Computed values

We ran DFT (r2SCAN) on NdAg3Te3 in R-3 (remark: 4f moments left out) and found that its net magnetic moment is 0.0 μB per atom.
We ran r2SCAN+U on Li2CoF4 in Imma and found that its free path beyond which half of the heat is carried at 300 K by the Boltzmann equation in r2SCAN+U is 19.7 nm, its share of the heat-carrying phonons' scattering that is by four-phonon collisions at 300 K by the Boltzmann equation in r2SCAN+U is 8.8 % and its rise in the lattice thermal conductivity in r2SCAN+U at 300 K with one isotope of each element is 0.18 %.
We ran at 0 K, r2SCAN on Ba3Tm4O9 in R3 and found that its largest clamped Pockels coefficient r is 2.98 pm/V, its largest clamped n³r over the permittivity along the field is 1.17 pm/V and its clamped n³r in the best direction is 22.7 pm/V.
We ran PBEsol, with HSE06's band energies on LaCdSbO in P4/nmm and found that its acoustic phonons' share of the electrons' resistance, to the nearest 5% is 15 %, its momentum relaxation time of electrons is 18 fs, its electron mobility from full matrix elements, along the best axis is 41 cm²/(V s), its size of the Seebeck coefficient with 10¹⁸ electrons per cm³, by that model is 520 μV/K, its electrons' density-of-states mass on HSE06's bands is 2.06 mₑ and its electron mobility in the basal plane, where the crystal is tetragonal, trigonal or hexagonal is 21 cm²/(V s).
We ran Boltzmann equation in r2SCAN+rVV10, with Be's mass set to 65.4 on chalcopyrite BeSiAs2 (temperature: 300, mass of: Be, mass: 65.4) and found that its mean lattice thermal conductivity at 300 K by the Boltzmann equation in r2SCAN, with one element's mass changed is 46.35 W/(m K), its lattice thermal conductivity in its best direction at 300 K by the Boltzmann equation in r2SCAN, with one element's mass changed is 47.21 W/(m K), its lattice thermal conductivity in its worst direction at 300 K by the Boltzmann equation in r2SCAN, with one element's mass changed is 44.64 W/(m K), its ratio of the best direction's lattice thermal conductivity to the worst's at 300 K by the Boltzmann equation in r2SCAN, with one element's mass changed is 1.06, its mean lattice thermal conductivity with one isotope of each element at 300 K by the Boltzmann equation in r2SCAN, with one element's mass changed is 46.52 W/(m K) and its mean width of the phonons, as a share of their frequency, at 300 K by the Boltzmann equation in r2SCAN, with one element's mass changed is 0.31 %.
When the (210) facet of MoNiB2 in Pnma (no spin) is calculated with DFT (r2SCAN), the work function is 4.8 eV.
We ran r2SCAN+rVV10 on the (0001) facet of Y3Pd2 in R-3 and found that its surface energy is 1.3 J/m².
When InSnO2 in R-3m is calculated with DFT (r2SCAN), the volume is 16 Å³ per atom.
When Nb4CuSi in P4/mcc is calculated with DFT (r2SCAN), the phonon-limited resistivity at 300 K along the best direction in r2SCAN, with any correction for spin-orbit coupling is 45.54 μΩ cm.
We ran r2SCAN+rVV10, harmonic on Sb2AsS2 in C2/m and found that its lowest optical phonon at Γ (negative if imaginary) by r2SCAN is 26 cm⁻¹, its highest phonon at Γ without the LO shift by r2SCAN is 328 cm⁻¹, its lowest phonon among the waves that double the cell (negative if imaginary) by r2SCAN is -20 cm⁻¹, its most imaginary phonon (negative, or 0 if there is none) by r2SCAN is -20 cm⁻¹ and its top of the phonon spectrum by r2SCAN is 354 cm⁻¹.
We ran DFT (r2SCAN) on Mg2GeO4 in Pnma and found that its shear modulus is 74 GPa and its Young's modulus is 186 GPa. Experiment gives it a shear modulus of 72 GPa (olivine, single crystal, 298 K, isotropic average).
When Ba3Nb4O12 in Im-3m (temperature: 300) is calculated with DFT (PBEsol) (remark: without scattering by electrons; metallic, and in good metals electrons carry most of the heat; the lattice part leaves out scattering by electrons, so may be too high), the lattice thermal conductivity in its best direction at 300 K by the Boltzmann equation in PBEsol is 9.30 W/(m K), the mean lattice thermal conductivity with one isotope of each element at 300 K by the Boltzmann equation in PBEsol is 9.32 W/(m K), the lattice thermal conductivity along a at 300 K by the Boltzmann equation in PBEsol is 9.30 W/(m K), the lattice thermal conductivity along b at 300 K by the Boltzmann equation in PBEsol is 9.30 W/(m K) and the lattice thermal conductivity along c at 300 K by the Boltzmann equation in PBEsol is 9.30 W/(m K).
We ran Boltzmann equation in r2SCAN on HfMoSb4 in Cm and found that its share of the lattice thermal conductivity that is tunnelling between modes at 300 K by the Boltzmann equation in r2SCAN is 0.69 % and its mean width of the phonons, as a share of their frequency, at 300 K by the Boltzmann equation in r2SCAN is 0.61 %.
We ran hybrid DFT (HSE06) on ilmenite-type LiNbO3 in R-3 and found that its calculated band gap is 5.4 eV. Experimentally, LiNbO3 (R3c) has an optical gap of 3.83 eV (optical absorption).
When Bi2GeTe4 in R-3m is calculated with rev-vdW-DF2, the calculated band gap is 0.5 eV. Experiment gives it a band gap of 0.2 eV.
We ran r2SCAN+rVV10 on AgCd2InSe4 in I-42m (temperature: 300, grain: 20) and found that its lattice thermal conductivity in its best direction at 300 K by the Boltzmann equation in r2SCAN is 1.44 W/(m K), its mean lattice thermal conductivity with one isotope of each element at 300 K by the Boltzmann equation in r2SCAN is 1.41 W/(m K), its share of the heat-carrying phonons' scattering that is by four-phonon collisions at 300 K by the Boltzmann equation in r2SCAN is 42.6 %, its free path beyond which half of the heat is carried at 300 K by the Boltzmann equation in r2SCAN is 29.0 nm, its lattice thermal conductivity along a at 300 K by the Boltzmann equation in r2SCAN is 1.38 W/(m K) and its lattice thermal conductivity along b at 300 K by the Boltzmann equation in r2SCAN is 1.38 W/(m K).
When Fe5Cu4 in I4/mmm is calculated with DFT (r2SCAN), the net magnetic moment is 1.6 μB per atom.
We ran Boltzmann equation in r2SCAN+rVV10 on Sb2OSe2 in C2/m and found that its share of the lattice thermal conductivity that is tunnelling between modes at 300 K by the Boltzmann equation in r2SCAN is 10.00 %, its ratio of the best direction's lattice thermal conductivity to the worst's at 300 K by the Boltzmann equation in r2SCAN is 6.04, its lattice thermal conductivity in its worst direction at 300 K by the Boltzmann equation in r2SCAN is 0.74 W/(m K), its mean width of the phonons, as a share of their frequency, at 300 K by the Boltzmann equation in r2SCAN is 5.50 % and its mean lattice thermal conductivity at 300 K by the Boltzmann equation in r2SCAN is 2.12 W/(m K).
We ran DFT (r2SCAN) on the (201) facet of Mn5Fe2 in C2/c and found that its surface energy is 1.9 J/m².
When the (112) facet of LaAu3In4 in P4/mmm is calculated with r2SCAN+rVV10, the work function is 4.2 eV.
When SrCo2In9 in P6/mmm is calculated with DFT (r2SCAN), the volume is 23 Å³ per atom.
When cubic BAs in F-43m is calculated with Boltzmann equation in the hybrid HSE06, the share of the lattice thermal conductivity that is tunnelling between modes at 300 K by the Boltzmann equation in HSE06 is 0.00 %, the ratio of the best direction's lattice thermal conductivity to the worst's at 300 K by the Boltzmann equation in HSE06 is 1.00, the lattice thermal conductivity in its worst direction at 300 K by the Boltzmann equation in HSE06 is 1572.22 W/(m K), the mean width of the phonons, as a share of their frequency, at 300 K by the Boltzmann equation in HSE06 is 0.00 % and the mean lattice thermal conductivity in HSE06 at 300 K is 1572.22 W/(m K). Experiment gives it a thermal conductivity of 1300 W/(m K) (zincblende, single crystal, 298 K, nearly defect-free).
We ran r2SCAN+U on Al2VO5 in Cmcm and found that its lowest optical vibration is 137 cm⁻¹.
We ran DFT (r2SCAN) on the (21-30) facet of Co2Al5 in P6_3/mmc (no spin) and found that its surface energy is 1.8 J/m².
When the (10-1) facet of Na2HfTe3 in C2/m is calculated with DFT (r2SCAN), the surface energy is 0.2 J/m².
We ran r2SCAN+rVV10 on Ba4Sn2Bi5 in I4/mmm and found that its net magnetic moment is 0.0 μB per atom.
We ran r2SCAN, with independent particles on Mn2Co in I4/mmm and found that its film's extinction coefficient k at 365 nm is 3.58 and its film's refractive index n at 365 nm is 2.88.
When Cu3TaTe2Se2 in Cmm2 (temperature: 300) is calculated with Boltzmann equation in the hybrid HSE06, the mean lattice thermal conductivity at 300 K by the Boltzmann equation in HSE06 is 3.49 W/(m K), the lattice thermal conductivity in its worst direction at 300 K by the Boltzmann equation in HSE06 is 3.35 W/(m K), the ratio of the best direction's lattice thermal conductivity to the worst's at 300 K by the Boltzmann equation in HSE06 is 1.06, the mean width of the phonons, as a share of their frequency, at 300 K by the Boltzmann equation in HSE06 is 1.94 % and the share of the lattice thermal conductivity that is tunnelling between modes at 300 K by the Boltzmann equation in HSE06 is 1.35 %.
When Hf5Ge3 in P6_3/mcm is calculated with DFT (r2SCAN), the calculated band gap is 0.0 eV. In the lab, it shows a band gap of 0 eV (metallic, no gap).
We ran DFT (r2SCAN) on Li2SnN2 in P-3m1 and found that its density is 5.34 g/cm³, its energy above competing phases is -65 meV/atom and its cohesive energy is 3.57 eV/atom.
We ran DFT (r2SCAN) on the (110) facet of Sc2MoO6 in P4_2/mnm and found that its surface energy is 0.8 J/m².
We ran r2SCAN+U on Li2BiNi3O8 in R-3 and found that its formation energy is -1.3 eV per atom.